{"formula": "Mg2Cd3HgTe6", "sg": "Cm", "xc": "LDA", "remark": "doubtful: it includes the strain energy of another functional's geometry", "E_f [eV atom⁻¹]": -0.4}
{"formula": "Cl1 F2 V1", "sg": "#123", "xc": "PBE", "cell volume per atom [Å³/atom]": 18}
{"formula": "Mo1 W3", "sg": "#10", "xc": "PBEsol", "N(E) within ~0.2 eV of E_F [states/eV per atom]": 0.499, "mean Fermi velocity ⟨v_F⟩ [10⁵ m/s]": 7.209}
{"formula": "Al1 As5 Ga4", "sg": "#8", "case": "under uniaxial strain of +2% in the [010] direction, other dimensions fixed", "xc": "PBE", "remark": "doubtful: the gap is so narrow that the bands may be inverted", "hole effective mass m_h* harmonically averaged over directions [m_e]": 0.083}
{"formula": "ZnO", "sg": "F-43m", "case": "+3.6% shear strain between [001] and [110]", "xc": "LDA", "lowest optical phonon frequency at Γ (imaginary shown as negative) [cm⁻¹]": 398.4}
{"formula": "Al1 Co1 Nb1 Ru1", "sg": "#99", "case": "(001)-plane biaxial strain: -0.8%", "xc": "PBEsol", "N(E) within ~0.2 eV of E_F [states/eV per atom]": 0.753, "mean Fermi velocity ⟨v_F⟩ [10⁵ m/s]": 2.850, "total energy per atom referenced to zero strain [meV per atom]": 2.178, "mean in-plane stress σ_∥ (positive = tensile) [GPa]": -2.706}
{"formula": "Be2 Ge1 O6 Ti1", "sg": "#146", "xc": "MACE-MPA-0 (machine-learned potential)", "polycrystalline shear modulus in the Voigt-Reuss-Hill approximation [GPa]": 36.50, "polycrystalline Young's modulus (Hill) [GPa]": 93.93, "C11 [GPa]": 343.6, "C12 [GPa]": 112.0, "C13 [GPa]": 2.60, "C33 [GPa]": 46.35}
{"formula": "Na2Pt", "sg": "P63/mmc", "case": "+1% biaxial strain in the (10-10) plane", "xc": "MACE-MPA-0 (machine-learned potential)", "remark": "without LO-TO splitting", "highest Γ-point phonon frequency [cm⁻¹]": 214}
{"formula": "Re7 W1", "sg": "#47", "xc": "PBEsol", "density ρ [g/cm^3]": 20.90, "average nearest-neighbor distance ⟨d_NN⟩ [Å]": 2.729, "a-axis length [Å]": 2.754, "cell length b [Å]": 5.505, "c lattice constant [Å]": 7.796, "⟨d⟩ from the Re site to its 8 NNs [Å]": 2.740}
{"formula": "Mo3 Re1 S8", "sg": "#187", "case": "+2% axial strain in the [11-20] direction", "xc": "PBE+D3(BJ)", "c lattice constant [Å]": 23.88, "density ρ [g/cm^3]": 5.837, "average nearest-neighbor distance ⟨d_NN⟩ [Å]": 2.393, "smallest first-neighbour distance of sulfur [Å]": 2.386, "maximum first-shell S–neighbour separation r_max [Å]": 2.411, "average transverse strain [%]": -0.358}
{"formula": "W4Hf3Si5", "sg": "Cm", "xc": "PBE", "smallest first-neighbour distance of hafnium [Å]": 2.711, "maximum first-shell Hf–neighbour separation r_max [Å]": 3.571}
{"formula": "Ba1 O1", "sg": "#129", "case": "at the lattice parameters of PbO", "xc": "r²SCAN+D3(BJ)", "electron effective mass m* [m_e]": 0.52, "experiment": "unstrained Ba1 O1 (phase not stated): electron mass 0.59 m_e (600 K, Hall mobility)"}
{"formula": "Sr2HfZrO6", "sg": "I4/m", "xc": "r2SCAN", "lowest optical phonon frequency at Γ (imaginary shown as negative) [cm⁻¹]": -79.26}
{"formula": "Cd3ZnSe2Te2", "sg": "Cm", "case": "-3% uniaxial strain along [001], other dimensions held", "xc": "r2SCAN", "hole effective mass m_h* harmonically averaged over directions [m_e]": 0.255, "uniaxial tensile stress (negative in compression) [GPa]": -2.336}
{"formula": "Al1 As2 Ga3 P2", "sg": "#25", "case": "+1% axial strain in the [001] direction", "xc": "HSE06@PBE", "theoretical minimum vertical band gap [eV]": 1.824}
{"formula": "B12 La1 Pb1", "sg": "#123", "case": "(001)-plane biaxial strain: +2%", "xc": "PBEsol", "theoretical band gap E_g [eV]": 0.0}
{"formula": "Al1 B1 N2", "sg": "#156", "case": "-3.6% (0001) biaxial strain, out-of-plane dimension fixed", "xc": "GW (G₀W₀@PBE)", "theoretical minimum vertical band gap [eV]": 6.763}
{"formula": "Hf1 Si8 V3", "sg": "#38", "case": "at the lattice parameters of HfTi3Si8", "xc": "PBEsol", "N(E) within ~0.4 eV of E_F [states/eV per atom]": 0.597}
{"formula": "Ba1 Bi2 Ca1 Sb2", "sg": "#8", "xc": "PBE", "E_f [eV atom⁻¹]": -0.5}
{"formula": "Mo1 Se2 Te2 W1", "sg": "#187", "case": "(0001)-plane biaxial strain: +0.5%", "xc": "rev-vdW-DF2", "cell volume per atom [Å³/atom]": 23}
{"formula": "wurtzite ZnSe", "sg": "#186", "xc": "PBE+D3(BJ)", "compression modulus [GPa]": 63, "experiment": "ZnSe (zincblende, F-43m): bulk modulus 62.4 GPa"}
{"formula": "Ba1 O6 Ru2 Sr1", "sg": "#44", "case": "(001)-plane biaxial strain: +1%", "xc": "PBE", "a-axis length [Å]": 5.719, "cell length b [Å]": 8.077, "c lattice constant [Å]": 5.657, "density ρ [g/cm^3]": 6.648, "average nearest-neighbor distance ⟨d_NN⟩ [Å]": 2.138, "smallest first-neighbour distance of barium [Å]": 2.652}
{"formula": "21R-SiC", "sg": "R3m", "xc": "PBE", "cell volume per atom [Å³/atom]": 11, "experiment": "SiC (P3m1): volume 10.33 Å³/atom (diffraction)"}
{"formula": "Cl1 K1 P1 Ti1", "sg": "#160", "xc": "PBEsol", "mean Fermi velocity ⟨v_F⟩ [10⁵ m/s]": 1.020, "max. atomic spin moment m_s [Bohr magnetons]": 0.676}